Computed values

Task: estimate the DFT-PBE result for orthorhombic Fe₄PbSrO₆ (space group Cmmm) (remark: doubtful).
Answer: largest on-site spin moment 2.858 μB

Q: What does PET-MAD-S 1.6 (machine-learned potential) give for GeTi2C2Sn (space group P3m1)?
A: The volume is 16.7 A^3/atom.

Task: estimate the rVV10 result for rhombohedral Ag₂ReCl₆ (space group R3̄) (remark: not the ground state).
Answer: lattice constant a 6.563 Å, unit-cell edge length c 16.89 Å, volumetric mass density 4.859 g/cc and mean nearest-neighbour distance 2.435 Å
In experiments on Ag2ReCl6 (R-3), a = 6.573, c = 16.731 Å (293 K, diffraction).

Task: estimate the DFT-r2SCAN result for In6P5As (space group C222) (-2.4% biaxial strain in the (001) plane).
Answer: volume 25.6 A^3/atom

Q: What does rev-vdW-DF2 give for cubic PtHfSi (space group F4̄3m)?
A: The single-crystal elastic constant C44 is 81.09 GPa, the Poisson's ratio ν_H in the Hill approximation is 0.326, the longitudinal sound speed in the polycrystalline material is 4.640 km s⁻¹, the polycrystalline transverse sound velocity is 2.357 km s⁻¹ and the θ_D from elastic constants is 296.4 K.

Task: estimate the SCAN result for tetragonal TaTi₂C₂N (space group I4mm).
Answer: density of states N(E) averaged over approximately E_F ± 0.2 eV 0.325 states/eV per atom

Q: What does DFT-PBE give for a freestanding sheet of MgO?
A: The ionization energy is 5.34 eV.

Q: What does DFT-PBE give for tetragonal ReWO₆ (space group P4/mmm)?
A: The density of states N(E) averaged over approximately E_F ± 0.2 eV is 0.177 states/eV per atom.

Q: What does WC give for NbWS4 (space group Cm) (-4.5% uniaxial strain along [010])?
A: The density of states N(E) averaged over approximately E_F ± 0.2 eV is 0.504 states/eV per atom.

Q: What does DFT-PBE give for La3Ni8Si6 (space group Fmmm)?
A: The largest on-site spin moment is 0.000 μB.

Q: What does PET-OMat-S (machine-learned potential) give for tetragonal MnCdSb₂ (space group P4/nmm) (remark: without LO-TO splitting)?
A: The highest-frequency Γ mode without LO–TO splitting is 179 cm⁻¹.

Task: estimate the PBE+D3(BJ) result for rhombohedral Cd₂PI (space group R3m) (-1.5% biaxial strain in the (0001) plane).
Answer: lowest optical phonon frequency at Γ (imaginary shown as negative) 38.51 cm⁻¹

Q: What does DFT-PBE give for cubic Cu₂AgTi (space group Fm3̄m) (remark: without LO-TO splitting)?
A: The highest-frequency Γ mode without LO–TO splitting is 231 cm⁻¹.

Task: estimate the PET-OMat-S (machine-learned potential) result for cubic ordered Cs₀.₅K₀.₅ (space group Pm3̄m) (-3% biaxial strain in the (001) plane).
Answer: volume 93.7 A^3/atom

Task: estimate the DFT-PBEsol result for cinnabar CdTe (space group P3121) (on the lattice of HgTe) (remark: doubtful).
Answer: θ_D from elastic constants 173.3 K
Experimentally, unstrained CdTe (F-43m) has a Debye temperature of 161 K (calorimetric, low-temperature heat capacity).

Q: What does DFT-r2SCAN give for WMo3N4 (space group C2/m)?
A: The formation enthalpy is -0.44 eV/atom.